First-principles data

NbWB2 [P1], P1 order with 60% unlike pairs by MS0 (remark: doubtful: it includes the strain energy of another functional's geometry) -> energy of formation -0.5 eV per atom
CeIr2P2 [I4/mmm] by PBEsol -> energy of formation -0.9 eV per atom
KNaZnCdBiSb [P3m1] by r2SCAN -> energy of formation -0.4 eV per atom
MoPt2-type VPt2 by HSE06 -> energy of formation -0.6 eV per atom [lab value: formation enthalpy -111.6 kJ/mol (direct synthesis calorimetry at 1473 K)]
TiAgAl [P6_3/mmc] by HSE06 -> energy of formation -0.1 eV per atom
Tl2SeCl4Br2 [I4/mmm] by PET-OMat-S (machine-learned potential) -> energy of formation -0.8 eV per atom
Pb3SiO [Pm-3m] by HSE06 -> energy of formation 0.1 eV per atom
Ni4Cu5Al3 [P3m1] by r2SCAN -> energy of formation -0.3 eV per atom